Simulation summary

Crystal, Symmetry, Case, Method, Result, expt.
USb2O6, "C2/m, No. 12", wavelength: 589, HSE06 with independent particles, absorption coefficient at 589 nm on HSE06's bands 0 per μm; electronic permittivity by independent particles on HSE06's bands 4.63, -
Tl3LaO6, "P21/m, No. 11", -, "the study of doping limits (r2SCAN, against HSE06's band edges)", n-type doping limit below the conduction-band bottom -1.23 eV; p-type doping limit above the valence-band top 1.55 eV, -
ZnScGaO4, "Imma, No. 74", -, HSE06 hybrid DFT, formation energy -2.45 eV per atom, -
Sr5Nb4O15, "P-3m1, No. 164", -, r2SCAN+rVV10, bulk modulus 137 GPa, -
BaSn3S4, "Cm, No. 8", -, r2SCAN+rVV10, volume 26.2 Å³ per atom, -
palmierite-type Ba3V2O8, -, -, r2SCAN meta-GGA, depth of the self-trapped hole's level 1.49 eV; hole self-trapping energy 0.58 eV, -
Tl2Mg(CO3)2, "R-3, No. 148", (0001) facet, "HSE06, as a correction to r2SCAN+rVV10", ionisation energy by HSE06 at the most stable face 5.37 eV; electron affinity by HSE06 1.79 eV, -
Ag2S, P212121, -, r2SCAN meta-GGA, volume 18.3 Å³ per atom, Ag2S (P21/c): volume 18.95 Å³/atom (diffraction)
AgZnGaS3, "Cm, No. 8", (010) facet, band alignment in G0W0 (on r2SCAN's bands), ionisation energy by G0W0 6.54 eV, -
CuAl3P2Se2, "P-4m2, No. 115", -, derived from a search for surface states (r2SCAN), share of the crystal's semilocal gap that the face keeps 100 %, -
Sr5Mo2N7, "P-1, No. 2", (111) facet, r2SCAN meta-GGA, ionization potential 1.60 eV, -
Cs2AgScCl6, Fm-3m, -, HSE06 hybrid DFT, calculated band gap 4.90 eV, -